Computed values

## L12 PdCu3 (space group Pm-3m)
PET-MAD-S 1.6 (machine-learned potential) results
cell volume per atom: 12.4 Å³/atom
observed: volume 12.56 Å³/atom (diffraction)

## wurtzite CdTe (space group P63mc)
PBE results
cell volume per atom: 36.5 Å³/atom
observed: CdTe (F-43m): volume 34.01 Å³/atom (diffraction)

## ordered Ga0.5Al0.5Bi (space group Cm)
PBE results
cell volume per atom: 33.4 Å³/atom

## BiAlO3 (space group Pmm2)
PBE+D3(BJ) results
cell volume per atom: 12.3 Å³/atom

## cubic strontium tin oxide, at 4 GPa
r²SCAN results
cell volume per atom: 13.2 Å³/atom
observed: SrSnO3 (Pnma) at ambient pressure: volume 13.13 Å³/atom (diffraction)

## MoAsBr (space group R3m), at 2 GPa
PET-MAD-S 1.6+D3(BJ) (machine-learned potential) results
cell volume per atom: 19.8 Å³/atom

## ordered Sn0.25Ge0.25Si0.5O2 (space group Imm2), biaxially strained by +1% in the (010) plane
rigid-ion Morse (force field) results
cell volume per atom: 9.7 Å³/atom

## TaCd2 (space group Cmmm)
PBEsol results
cell volume per atom: 18.8 Å³/atom

## Be2ZnF6 (space group C222), +0.8% biaxial strain in the (001) plane
PET-OMat-S (machine-learned potential) results
cell volume per atom: 15.6 Å³/atom

## YAg2P2 (space group I4/mmm)
PBE results
cell volume per atom: 18.7 Å³/atom

## K2PtSeS (space group Pmmm)
LDA results
cell volume per atom: 23.9 Å³/atom

## CrReS6 (space group P4/m), at 10 GPa
PBEsol results
cell volume per atom: 17.6 Å³/atom

## Sn2CGe (space group P3m1)
MACE-MPA-0 (machine-learned potential) results
cell volume per atom: 22.2 Å³/atom

## rock-salt ScBi (space group Fm-3m), +1% uniaxial strain along [111]
PBE results
cell volume per atom: 27.8 Å³/atom

## ordered Na0.5Li0.5S (space group P63/mmc), under uniaxial strain of -0.8% in the [1-100] direction
PBEsol results
cell volume per atom: 19.0 Å³/atom

## AuCuSn8 (space group C222)
r²SCAN results
cell volume per atom: 24.7 Å³/atom